{"formula": "Sn4Ge3Si3", "sg": "Imm2, orthorhombic", "xc": "r2SCAN+D3(BJ)", "density of electronic states g(E) within roughly 0.4 eV on either side of the Fermi level [states/eV per atom]": 0.061}
{"formula": "SnSeTe", "sg": "Pnma, orthorhombic", "case": "substitutional Bi on the Sn site, 1 out of 8", "xc": "PBEsol+D3(BJ)", "density of electronic states g(E) within roughly 0.4 eV on either side of the Fermi level [states/eV per atom]": 0.303}
{"formula": "HfZrPtTe6", "sg": "P3m1", "case": "neutral Te vacancy (site 2 of 6), 36-atom cell", "xc": "r2SCAN+D3(BJ)", "remark": "doubtful: the average over energy may be far from the value at the Fermi level itself, and can even change the other way", "density of electronic states g(E) within roughly 0.4 eV on either side of the Fermi level [states/eV per atom]": 0.314}
{"formula": "Nb3Cr3C", "sg": "Fd-3m", "case": "W substituting for Cr (6-fold site), 1 in 12", "xc": "vdW-DF3-opt2", "remark": "doubtful: the average over energy may be far from the value at the Fermi level itself, and can even change the other way", "density of electronic states g(E) within roughly 0.4 eV on either side of the Fermi level [states/eV per atom]": 0.817}
{"formula": "MoW4Ta3", "sg": "P4/mmm, tetragonal", "xc": "HSE06", "density of electronic states g(E) within roughly 0.4 eV on either side of the Fermi level [states/eV per atom]": 0.471}
{"formula": "Mg5NiRh5P", "sg": "C2/m", "case": "middle pair", "xc": "AM05", "density of electronic states g(E) within roughly 0.4 eV on either side of the Fermi level [states/eV per atom]": 0.330}
{"formula": "VZr2Hf3N6", "sg": "P4mm, tetragonal", "case": "neutral N vacancy defect (site 4 of 6), 48-atom simulation cell", "xc": "PBEsol", "remark": "not the ground state; doubtful", "density of electronic states g(E) within roughly 0.4 eV on either side of the Fermi level [states/eV per atom]": 0.402, "DOS spin polarization near EF [%]": 13.59, "cell spin magnetic moment [Bohr magnetons]": 1.992, "highest spin moment of any atom [Bohr magnetons]": 1.308}
{"formula": "D019 Ir3W", "case": "substitutional Ta on the Ir site, 1 out of 18", "xc": "PBEsol", "density of electronic states g(E) within roughly 0.4 eV on either side of the Fermi level [states/eV per atom]": 0.593}
{"formula": "Sb6Te3Se", "sg": "Pm, monoclinic", "xc": "r²SCAN", "density of electronic states g(E) within roughly 0.4 eV on either side of the Fermi level [states/eV per atom]": 0.416, "energy of mixing ΔE_mix (reference states: Sb3Te2 and Sb3Se2, both in space group R-3m) [meV per atom]": 3.674}
{"formula": "Ga3B2P3Sb2", "sg": "R3m, rhombohedral", "case": "substitutional Al on the Ga site (next to 3 P), 8.33% Al doping", "xc": "PBEsol", "remark": "doubtful: differences from other cells or methods may come from unequal k-meshes, smearings or other settings", "density of electronic states g(E) within roughly 0.4 eV on either side of the Fermi level [states/eV per atom]": 0.144}
{"formula": "Sc6Sb3AsSe2", "sg": "C2/m, monoclinic", "xc": "MGGAC", "density of electronic states g(E) within roughly 0.4 eV on either side of the Fermi level [states/eV per atom]": 0.360}
{"formula": "CuAl7", "sg": "P4/mmm", "case": "neutral Al vacancy (site 1 of 4), 32-atom cell", "xc": "HISS", "density of electronic states g(E) within roughly 0.4 eV on either side of the Fermi level [states/eV per atom]": 0.318}
{"formula": "ScAuGa", "sg": "P-6m2", "xc": "r2SCAN+SOC", "density of electronic states g(E) within roughly 0.4 eV on either side of the Fermi level [states/eV per atom]": 0.440}
{"formula": "Ge2Si5C5", "sg": "P3m1, trigonal", "case": "substitutional Sn on the Si site (site 3 of 5), 1 out of 20", "xc": "rMS-RPBEl", "density of electronic states g(E) within roughly 0.4 eV on either side of the Fermi level [states/eV per atom]": 0.112}
{"formula": "CuRhSe4", "sg": "P2/m, monoclinic", "case": "substitutional Mn on the Cu site, 1 out of 4", "xc": "WC", "density of electronic states g(E) within roughly 0.4 eV on either side of the Fermi level [states/eV per atom]": 0.331, "DOS spin polarization near EF [%]": 1.17, "cell spin magnetic moment [Bohr magnetons]": 2.981, "highest spin moment of any atom [Bohr magnetons]": 3.374}
{"formula": "Y5Zr3N8", "sg": "R-3m", "case": "neutral N vacancy (next to 3 Y and 3 Zr), 32-atom cell", "xc": "v2-sregTM", "density of electronic states g(E) within roughly 0.4 eV on either side of the Fermi level [states/eV per atom]": 0.240}
{"formula": "Co2FeAl", "sg": "Fm-3m", "experiment": "CoFe0.5Al0.5 (Pm-3m): ordered moment 2.68 μB (film, 10 nm, for Fe, 300 K, XMCD sum rules)", "xc": "r²SCAN", "density of electronic states g(E) within roughly 0.4 eV on either side of the Fermi level [states/eV per atom]": 0.371, "DOS spin polarization near EF [%]": 1.52, "highest spin moment of any atom [Bohr magnetons]": 2.945}
{"formula": "V4ZnGeC2", "sg": "P-6m2", "xc": "r²SCAN", "density of electronic states g(E) within roughly 0.4 eV on either side of the Fermi level [states/eV per atom]": 0.632}
{"formula": "InTi5", "sg": "Amm2, orthorhombic", "xc": "PBEsol", "density of electronic states g(E) within roughly 0.4 eV on either side of the Fermi level [states/eV per atom]": 1.289}
{"formula": "Zn2HfSc", "sg": "P4/mmm, tetragonal", "xc": "optPBE-vdW", "density of electronic states g(E) within roughly 0.4 eV on either side of the Fermi level [states/eV per atom]": 0.787}
{"formula": "In4Cu3Ni5", "sg": "P3m1, trigonal", "xc": "r2SCAN+rVV10", "density of electronic states g(E) within roughly 0.4 eV on either side of the Fermi level [states/eV per atom]": 0.525}
{"formula": "AuPt3Sr2Ge4", "sg": "P-4m2, tetragonal", "case": "neutral Pt vacancy defect (4-fold site), 30-atom simulation cell", "xc": "PBEsol", "density of electronic states g(E) within roughly 0.4 eV on either side of the Fermi level [states/eV per atom]": 0.442}
{"formula": "IrAl2O6", "sg": "P42/mnm", "case": "neutral O vacancy (site 2 of 2), 36-atom cell", "xc": "HSE06", "density of electronic states g(E) within roughly 0.4 eV on either side of the Fermi level [states/eV per atom]": 0.203}
{"formula": "WTaC", "sg": "P-3m1, trigonal", "case": "neutral C vacancy defect (next to 6 Ta), 48-atom simulation cell", "xc": "r2SCAN+SOC", "density of electronic states g(E) within roughly 0.4 eV on either side of the Fermi level [states/eV per atom]": 0.399}